Calculated properties

- AgCu7O4 in P2/m: r2SCAN+rVV10 volume 13 Å³/atom
- GaInS3 in R-3, +1.5% uniaxial strain along [0001]: r2SCAN+D3(BJ) volume 20 Å³/atom
- ordered ZnGe0.25Si0.75N2 in P-4: PET-OMAD-S (machine-learned potential) volume 10 Å³/atom
- NaBiTi2O6 in R3: PBEsol volume 12 Å³/atom
- ordered Ga0.5Sc0.5N in P3m1: PET-OMAD-S (machine-learned potential) volume 13 Å³/atom
- hcp Ru in P63/mmc: PET-MAD-S 1.6 (machine-learned potential) volume 14 Å³/atom; vs experiment: volume = 13.57 Å³/atom (diffraction)
- ordered NiGe0.5Si0.5 in Pmn21, +3% biaxial strain in the (001) plane: PET-MAD-S 1.6 (machine-learned potential) volume 13 Å³/atom
- ZnNa2Se2 in Ibam: PBE volume 25 Å³/atom
- lithium iron arsenide (LiFeAs) in P4/nmm, spins alternating (001) planes: PBE volume 15 Å³/atom; vs experiment: LiFeAs (P4/nmm): volume = 14.94 Å³/atom (100 K, diffraction)
- CoIrGeSi in P21, -2% uniaxial strain along [001]: PBEsol volume 13 Å³/atom
- CdI2-type hafnium diselenide: PET-MAD-S 1.6+D3(BJ) (machine-learned potential) volume 25 Å³/atom
- ordered Ba0.5Ca0.5ZrO3 in Cmmm: MACE-MPA-0 (machine-learned potential) volume 15 Å³/atom
- villiaumite (sodium fluoride), +1% biaxial strain in the (001) plane: PBE volume 13 Å³/atom; vs experiment: unstrained NaF (Fm-3m): volume = 12.44 Å³/atom (303 K, diffraction)
- WGeSi in I4mm, +2.25% biaxial strain in the (100) plane: PET-MAD-S 1.6 (machine-learned potential) volume 15 Å³/atom
- ordered In0.6Ga0.2Al0.2Sb in Cm, -3% biaxial strain in the (100) plane: PBE volume 32 Å³/atom
- Ga2ScN3 in P3m1: PBEsol volume 12 Å³/atom